Computed values

| Crystal | Space group | Functional | Bulk elastic modulus [GPa] | measured |
|---|---|---|---|---|
| B2 YAg | - | DFT-PBEsol | 77 | bulk modulus 70.1 GPa (single crystal, from measured single-crystal elastic constants) |
| Nb5Cr | Cmmm | PET-OMat-S (machine-learned potential) | 179 | - |
| MgHg3ZnS5 | R3m, #160 | MACE-MPA-0 (machine-learned potential) | 52 | - |
| MgIr2In | Fm-3m, #225 | DFT-PBEsol | 186 | - |